Calculated properties

trigonal Pb5SnS5Te [P3m1], under biaxial strain of -2% in the (11-20) plane by r²SCAN+rVV10 → a-axis length 4.088 Å, lattice parameter c 22.40 Å, density ρ 7.251 g/cc, average nearest-neighbour interatomic distance 2.867 Å, shortest S–neighbor distance in the first coordination shell 2.836 Å, maximum first-shell S–neighbour separation r_max 3.188 Å
Y2In [P63/mmc], -1.2% uniaxial strain along [1-100] by PBEsol → volume 27.2 Å3/atom; vs experimental value: unstrained Y2In (P63/mmc): volume 28.26 Å³/atom (diffraction)
tetragonal PtPd3Mn4 [I4/mmm], uniaxially strained by -3.6% along [100] by r2SCAN → lattice parameter c 14.50 Å, density ρ 10.38 g/cc, average nearest-neighbour interatomic distance 2.675 Å, shortest Mn–neighbor distance in the first coordination shell 2.674 Å, maximum first-shell Mn–neighbour separation r_max 2.846 Å, ⟨ε⊥⟩ 1.267 %
tetragonal Ti4WCu3 [P4/mmm] by PBEsol → density ρ 8.115 g/cc, average nearest-neighbour interatomic distance 2.655 Å, a-axis length 3.113 Å, average nearest-neighbor distance at the 8-coordinate W site 2.665 Å
tetragonal Zr3Ti2Zn [P4/mmm] by r2SCAN → calculated bandgap energy 0.00 eV
monoclinic Ti4TaWAl6 [C2/m] by AM05 → volume 15.6 Å3/atom
anatase TiO2 [I41/amd] by r2SCAN → a-axis length 3.778 Å, lattice parameter c 9.584 Å, density ρ 3.878 g/cc, average nearest-neighbour interatomic distance 1.933 Å, shortest O–neighbor distance in the first coordination shell 1.933 Å, maximum first-shell O–neighbour separation r_max 1.986 Å; vs experimental value: a = 3.8 Å (anatase, XRD), density 3.895 g/cm³ (anatase, from unit cell)
rhombohedral SrBi2SnO6 [R3], at 4 gigapascals by r²SCAN+SOC → volume 14.9 Å3/atom
Nb3CN2 [Amm2] by HSE06 → volume 11.5 Å3/atom
rhombohedral Ba2TiSnS6 [R-3] by LDA → average electron effective mass 1.05 mₑ
TiWS2Te2 [P-6m2], +2% uniaxial strain along [11-20] by r²SCAN+rVV10 → net spin moment 0.03 μB/atom
2H-ScCuO2 [P63/mmc], uniaxially strained by +2% along [0001] by TASK → calculated lowest direct bandgap 2.964 eV; vs experimental value: unstrained ScCuO2 (3-layer polytype, R-3m): optical gap 3.88 eV (powder, UV-vis absorption spectra)
orthorhombic WRuIr2 [Ama2] by r2SCAN → electron-phonon coupling parameter 0.265, electron MFP at 300 K 13.51 nm
BaMgTl2Cl6 [R-3] by HSE06 → ΔEf -1.84 eV per atom
tetragonal AgCuPS4 [I-4], under biaxial strain of -3% in the (001) plane by r²SCAN+rVV10 → volume 20.9 Å3/atom
triclinic AlIn5SbAs5 [P1] by r2SCAN → highest Gamma-point phonon wavenumber of the calculated cell 315.0 cm^-1, energy of mixing ΔE_mix (reference states: In6SbAs5 and Al6SbAs5, both in space group Cm) 5.473 meV atom⁻¹
Zr5VNb6 [Imm2] by r2SCAN → average distance from Zr to its 8 nearest neighbors 2.977 Å
tetragonal HfZrInAl [P4mm] by MS2 → ΔEf -0.41 eV per atom
triclinic Sr4ZrPb3O12 [P-1] by PBEsol → directionally averaged hole effective mass (harmonic mean) 2.319 mₑ, modulus of rigidity (Hill average) 61.31 GPa, Hill-averaged Young's modulus 158.8 GPa, highest Gamma-point phonon wavenumber of the calculated cell 673.3 cm^-1, energy of mixing ΔE_mix (reference states: SrZrO3 and SrPbO3, both in space group Pnma) 2.375 meV atom⁻¹, Hill-averaged Poisson ratio 0.295
cubic perovskite BaMoO3, under biaxial strain of +3.6% in the (001) plane by PET-MAD-S 1.6 (machine-learned potential) (remark: without LO-TO splitting) → highest-frequency Γ mode without LO–TO splitting 556 cm^-1
tetragonal Al3BN2P2 [P-4m2] by PET-OMAD-S (machine-learned potential) (remark: without LO-TO splitting) → highest-frequency Γ mode without LO–TO splitting 717 cm^-1
SrCa3TeS3 [Amm2] by HSE06 (remark: doubtful: it includes the strain energy of another functional's geometry) → energy of mixing ΔE_mix (reference states: SrCa3S4 and SrCa3Te4, both in space group Cmmm) 64.70 meV atom⁻¹
cubic Mg2Sc6O [Fm-3m] by PBEsol → K0 66 GPa
trigonal ZrGe2O6 [P-31m], applied [11-20]–[0001] shear of +6.75% by r²SCAN+D3(BJ)-ATM → lowest optical phonon frequency at Γ (imaginary shown as negative) 152.7 cm^-1, orientationally averaged electronic relative permittivity εr,∞ 4.274, polarization-averaged long-wavelength refractive index 2.067